DFT results

According to DFT (r2SCAN), La4FeAu in C2/c has an average volume per atom of 29.9 Å3/atom.

According to r2SCAN+rVV10, C14H12N2NiO4 in P21/c has an average volume per atom of 9.2 Å3/atom.

At the DFT (r2SCAN) level, TiPt2Zn2Ga in Pmc21 shows an average volume per atom of 15.3 Å3/atom.

At the r2SCAN+U+rVV10 level, KYCrCl6 in C2/c shows an average volume per atom of 28.7 Å3/atom.

At the DFT (r2SCAN) level, Ta5Nb4Mo in P4/mmm shows an average volume per atom of 17.8 Å3/atom.

At the DFT (r2SCAN) level, YbZr2F11 in Ibam shows an average volume per atom of 14.3 Å3/atom.

At the DFT (r2SCAN) level, CaYPd2Al4 in Amm2 shows an average volume per atom of 19.4 Å3/atom.

At the DFT (r2SCAN) level, Sr2CoGe2 in C2/m shows an average volume per atom of 24.5 Å3/atom.

At the DFT (r2SCAN) level, HfZrMoRh in P4mm shows an average volume per atom of 17.9 Å3/atom.

According to r2SCAN+rVV10, CuIBr3 in P-1 has an average volume per atom of 32.2 Å3/atom.

At the r2SCAN+rVV10 level, C31H26N2O4S2 in P1 shows an average volume per atom of 9.4 Å3/atom.

At the r2SCAN+rVV10 level, CsSnBrF2 in Cm shows an average volume per atom of 26.6 Å3/atom.

At the r2SCAN+rVV10 level, C12H4CoS12 in P-1 shows an average volume per atom of 14.9 Å3/atom.

According to r2SCAN+rVV10, NaAg2AcCl6 in R3 has an average volume per atom of 26.6 Å3/atom.

At the DFT (r2SCAN) level, BaSr2LaRh in P4/mmm shows an average volume per atom of 42.7 Å3/atom.

According to DFT (r2SCAN), Y2CuGa3 in Fmmm has an average volume per atom of 19.8 Å3/atom.

At the DFT (r2SCAN) level, Cs4KMg3F12 in Im-3m shows an average volume per atom of 16.6 Å3/atom.

According to r2SCAN+rVV10, C10H8Br2HgN2S2 in C2/c has an average volume per atom of 14.2 Å3/atom.

According to r2SCAN+rVV10, PbCl6F2 in P-1 has an average volume per atom of 24.1 Å3/atom.

According to DFT (r2SCAN), K2AgGaF6 in Fm-3m has an average volume per atom of 15.4 Å3/atom.

According to DFT (r2SCAN), NbWMo4 in Cmmm has an average volume per atom of 16.0 Å3/atom.

According to DFT (r2SCAN), Ce3Pd20Ge6 in Fm-3m has an average volume per atom of 16.8 Å3/atom. In the lab, it shows a volume of 16.62 Å³/atom (diffraction).

At the DFT (r2SCAN) level, Hf2Co2Ir2ZnIn in P-4m2 shows an average volume per atom of 15.5 Å3/atom.

At the DFT (r2SCAN) level, Li4UTi3S8 in R-3m shows an average volume per atom of 17.5 Å3/atom.

At the DFT (r2SCAN) level, Sr2Mn2Ni15 in R-3m shows an average volume per atom of 13.2 Å3/atom.

According to DFT (r2SCAN), Ti5GaSn2 in I4/mcm has an average volume per atom of 17.9 Å3/atom.

According to DFT (r2SCAN), RuPd in P4/nmm has an average volume per atom of 14.2 Å3/atom.

According to DFT (r2SCAN), La2AuZn3Al4 in P-4m2 has an average volume per atom of 20.1 Å3/atom.

At the DFT (r2SCAN) level, CrAuSn4 in P4/mcc shows an average volume per atom of 22.6 Å3/atom.

At the DFT (r2SCAN) level, HfTi2Zn9 in R-3m shows an average volume per atom of 14.9 Å3/atom.

At the DFT (r2SCAN) level, ZrRhPd in Cm shows an average volume per atom of 16.5 Å3/atom.

At the DFT (r2SCAN) level, NbNiZn in P63/mmc shows an average volume per atom of 13.7 Å3/atom.